Task: estimate the DFT (LDA) result for Pt (Fm-3m) (remark: doubtful).
Answer: D(E) averaged from about 0.4 eV below to about 0.4 eV above E_F 1.459 states/eV per atom

Q: What does DFT-PBE give for LaNiSi (I41md)?
A: The D(E) averaged from about 0.4 eV below to about 0.4 eV above E_F is 0.800 states/eV per atom.

Task: estimate the LAK result for Ni3Fe (I4/mmm).
Answer: D(E) averaged from about 0.4 eV below to about 0.4 eV above E_F 0.669 states/eV per atom, spin polarization ratio near the Fermi energy -66.77 % and highest spin magnetic moment among all atomic sites 3.187 μ_B
Experiment gives Fe0.25Ni0.75 (Pm-3m) an ordered moment of 3.1 μB (single crystal, for Fe, 300 K, atomically ordered, neutron scattering).

Task: estimate the DFT (r2SCAN) result for a neutral Sn-on-Te antisite (next to 3 Pb and 3 Sn) in PbCdSnTe3 (P3m1) (24-atom cell).
Answer: D(E) averaged from about 0.4 eV below to about 0.4 eV above E_F 0.286 states/eV per atom

Task: estimate the DFT-PBEsol result for hexagonal close-packed Zn.
Answer: D(E) averaged from about 0.4 eV below to about 0.4 eV above E_F 0.186 states/eV per atom

Task: estimate the MS2 result for Co2Pd (P-3m1) (under -1% of biaxial strain in the (0001) plane ({111} on the underlying cubic axes)) (remark: doubtful: the average over energy may be far from the value at the Fermi level itself, and can even change the other way).
Answer: D(E) averaged from about 0.4 eV below to about 0.4 eV above E_F 0.939 states/eV per atom and spin polarization ratio near the Fermi energy -62.46 %

Q: What does DFT-PBE give for Pd3Hg (P63/mmc) (remark: doubtful)?
A: The D(E) averaged from about 0.4 eV below to about 0.4 eV above E_F is 0.758 states/eV per atom.

Task: estimate the DFT (LDA) result for a substitutional Cu impurity at the Ni site (CuNi) in Co3Ni2Si10 (P-1) (1 in 4).
Answer: D(E) averaged from about 0.4 eV below to about 0.4 eV above E_F 0.185 states/eV per atom

Task: estimate the DFT (r2SCAN) result for Cl substituting for S (next to 3 Ti) in TiVS2Se2 (P3m1) (25% Cl).
Answer: D(E) averaged from about 0.4 eV below to about 0.4 eV above E_F 0.231 states/eV per atom, spin polarization ratio near the Fermi energy 6.78 %, total spin moment m_s of the cell 2.821 μ_B and highest spin magnetic moment among all atomic sites 1.064 μ_B

Task: estimate the DFT (LDA) result for a neutral S vacancy (site 2 of 5) in Cu6SeS5 (P3m1) (36-atom cell).
Answer: D(E) averaged from about 0.4 eV below to about 0.4 eV above E_F 0.373 states/eV per atom

Q: What does DFT-PBEsol give for ordered Ta0.5Nb0.5 (Pm-3m)?
A: The D(E) averaged from about 0.4 eV below to about 0.4 eV above E_F is 1.327 states/eV per atom and the alloy formation energy referenced to the Im-3m phases of tantalum and niobium is -3.122 meV per atom.

Q: What does DFT-PBE give for fcc Co?
A: The D(E) averaged from about 0.4 eV below to about 0.4 eV above E_F is 1.148 states/eV per atom, the spin polarization ratio near the Fermi energy is -59.24 % and the highest spin magnetic moment among all atomic sites is 1.624 μ_B.
Experiment gives Co (cubic close-packed (fcc), nanocrystalline, Fm-3m) an ordered moment of 1.8 μB (film, 21.6 nm, for Co, 300 K, SQUID magnetometry).